compound; symmetry; case; method; remark; volume [Å³ per atom]; experiment
SiO2; P6322; -; Vashishta (force field); -; 15; SiO2 (P3121): volume 12.62 Å³/atom (diffraction)
PbTi2SnO6; Amm2; -1% uniaxial strain along [100]; DFT-PBEsol; -; 13; -
C₁₂H₁₆Cl₂AuN₄O₂; P1̄; at 4 gigapascals; r²SCAN+D3(BJ); -; 8; -
Gd₂CuO₄; I4/mmm; at 2 gigapascals; PET-OMat-S (machine-learned potential); -; 13; Gd2CuO4 (I4/mmm) at ambient pressure: volume 12.85 Å³/atom (diffraction)
C5H8Se3; C2/c; -; r²SCAN+rVV10; -; 13; -
Pd₂AgSb; P4/mmm; -; BLYP; -; 19; -
ScGeSbS₄; R3m; -; rev-vdW-DF2; -; 22; -
SiGeO₄; P2₁; -; DFT-PBEsol; -; 15; -
ScIn₂B₂N₅; R3m; -; DFT-HSE06; -; 11; -
CoCu₈; I4/mmm; -; DFT-r2SCAN; -; 12; -
Nb₄Si₃; I4/mmm; -; DFT-r2SCAN; -; 16; -
WMo₂S₂Se₂Te₂; P3m1; ordering with P3m1 symmetry, 0% of pairs unlike; r²SCAN+rVV10; -; 22; -
Te₂Se; P6₃mc; -1.5% strain applied along the [0001] axis; HSE06+D3; -; 30; -
VPt4Si5; P3m1; +0.8% biaxial strain in the (0001) plane; DFT-HSE06; -; 16; -
V2NiB2; Pnnm; -; DFT-PBE; -; 9; -
HfTaW₂O₈; C2/m; -; DFT-r2SCAN; -; 12; -
Nb₂RuIrO₈; Imm2; under biaxial strain of +0.5% in the (001) plane; DFT-PBEsol; -; 11; -
Si3GeC2; Cmc21; +0.5% uniaxial strain along [100]; MACE-MPA-0 (machine-learned potential); -; 14; -
BaCaZnBi₂; Cmc2₁; -; DFT-r2SCAN; -; 33; -
Ba2Ag4InSi3; P-4m2; -; AM05; -; 22; -
CoNi₂Zn; P4/mmm; -; DFT (LDA); -; 11; -
Rb₂CuBrCl₂I; Amm2; -; DFT-HSE06; not the ground state; 38; -
AgZnCdTlS4; Aem2; -; DFT-PBEsol; -; 23; -
LuAgS₂; I4₁md; -; DFT-r2SCAN; -; 21; -
YFe2GeP; I4mm; -; DFT-PBEsol; -; 14; -
TiSnPt10P2; I4/mmm; -; optPBE-vdW; -; 16; -
ZrZnPbAl; Pmmm; -; DFT-HSE06; -; 20; -
CoMn; P4/mmm; -; DFT (LDA); -; 10; -
In₅PAs₄; I4̄; at 3 gigapascals; DFT-PBEsol; -; 26; -
InAuSb; F4̄3m; -; OFR2; -; 25; -
CaY₃Al₈; R3m; under biaxial strain of -3% in the (0001) plane; DFT-PBEsol; -; 19; -
CrGa; Fd-3m; -; WC; -; 13; CrGa (R-3m): volume 13.78 Å³/atom (diffraction)